According to PBEsol, tetragonal Ca3Cu2FeO6 (space group P4/mmm) (+1.5% biaxial strain in the (001) plane) has an electronic DOS in a window of about ±0.4 eV centered on the Fermi energy of 0.313 states/eV per atom, a spin polarization near EF of -45.07 %, a largest local magnetic moment (spin contribution) of 2.919 μB, a strain-induced change in total energy of 6.341 meV atom⁻¹ and an average of the two in-plane principal stresses (tension taken as positive) of 5.968 GPa.
According to BKS (force field), orthorhombic tridymite (silicon dioxide) (space group C222_1) (remark: without LO-TO splitting) has a highest optical phonon frequency at Γ of 1266 cm-1. Experiment gives SiO2 (P42/mnm) a highest zone-centre phonon of 966.2 cm⁻¹ (Raman).
At the LDA level, tetragonal lead zirconate titanate 50/50 (Pb2ZrTiO6) (space group P4/mmm) (at 9 GPa) shows a calculated bandgap of 1.52 eV.
At the r2SCAN level, B2 TiZn (space group Pm-3m) shows a mean atomic volume of 15.3 Å3/atom.
At the PBEsol level, WMoO6 (space group P21) shows an enthalpy of formation of -2.09 eV atom⁻¹.
According to PBEsol, cubic ErNiBi (space group F-43m) (on the lattice of ScNiBi) has a total magnetic moment per atom of 0.95 μ_B/atom.
At the PET-OMat-S (machine-learned potential) level, rhombohedral Sc3InN4 (space group R-3m) (+1.6% uniaxial strain along [0001]) shows a strain-induced change in total energy of 3.113 meV atom⁻¹ and a uniaxial stress σ (positive in tension) of 5.290 GPa.
At the LAK level, orthorhombic GeCP2H5I3 (space group Amm2) shows a hole effective mass (harmonic mean over directions) of 0.836 m_e.